Computed values

Within PBEsol, bcc tin (Im-3m, no. 229) is found to have a density of states within about 0.2 eV of the Fermi energy of 0.572 states/eV per atom, a Fermi-surface average of vF of 14.95 10⁵ m/s, a single-crystal elastic constant C11 of 46.17 GPa, a single-crystal elastic constant C12 of 59.72 GPa and a single-crystal elastic constant C44 of 20.80 GPa.

AlCuSn (Fmmm, no. 69) was studied in LDA, where its ΔHf equals 0.05 eV per atom.

Within PBEsol, AgAl4Ni3 (Cmmm, no. 65) (+1.5% biaxial strain in the (001) plane) (remark: doubtful) is found to have an E(ε) − E(0) of 3.413 meV/atom.

In experiments on unstrained SiC (cubic, F-43m), the smallest direct gap is 6.0 eV (300 K). 14H-SiC (P3m1) (-1.6% uniaxial strain along [11-20]) was studied in PBEsol, where its computed smallest direct gap equals 2.716 eV.

LiNiSi2 (Cmcm, no. 63) was studied in MACE-MPA-0 (machine-learned potential) (remark: doubtful: it relaxed to a cell whose proportions differ from the given one's by over 8%), where its bulk modulus K equals 68 GPa.

Cd2HgS3 (Imm2, no. 44) (-1.5% biaxial strain in the (001) plane) was studied in MACE-MPA-0+D3(BJ) (machine-learned potential), where its V/N equals 25.4 Å3/atom.

A 2D form of MoS4V was studied in r²SCAN, where its work function Φ equals 6.12 eV.

Within r2SCAN+SOC, InLa2O6Sc (P21/c, no. 14) (remark: doubtful) is found to have a conduction-band effective mass of 1.42 m_e.

ordered PdSi0.5Ge0.5 (P21, no. 4) (-2% uniaxial strain along [010]) was studied in PET-MAD-S 1.6 (machine-learned potential), where its E(ε) − E(0) equals 2.340 meV/atom and its applied uniaxial stress (σ > 0 for tension) equals -2.514 GPa.

Within vdW-DF-cx, B2 CuZn (-3.6% biaxial strain in the (110) plane) is found to have a density of states within about 0.2 eV of the Fermi energy of 0.232 states/eV per atom, a Fermi-surface average of vF of 13.38 10⁵ m/s, an E(ε) − E(0) of 34.37 meV/atom and an average in-plane stress (tensile positive) of -13.73 GPa.

As measured, unstrained GaInO3 (P63/mmc) has a volume of 11.42 Å³/atom (diffraction). Within PBEsol, β-GaInO3 (-1% uniaxial strain along [010]) is found to have a V/N of 12.3 Å3/atom.

When unstrained CuI (F-43m) is measured, the static permittivity is 6.5. Within PBEsol, gamma-CuI (F-43m) (-2.25% biaxial strain in the (111) plane) (remark: doubtful) is found to have a static relative permittivity of 7.6.